Fe2PtPd (Pmmm) by SevenNet-0 (machine-learned potential) => volume per atom 13.8 Å3/atom
trigonal Cr1 Fe1 N2 (P3m1, #156) by PET-OMat-S (machine-learned potential) => volume per atom 10.1 Å3/atom
C15 MgZn$_{2}$ (Fd$\bar{3}$m, #227) by DFT (PBE) => volume per atom 16.7 Å3/atom [observed: MgZn2 (P63/mmc): volume = 16.23 Å³/atom (diffraction)]
tetragonal dihafnium nitride (P4$_{2}$/mnm, #136) by SevenNet-l3i5 (machine-learned potential) => volume per atom 15.5 Å3/atom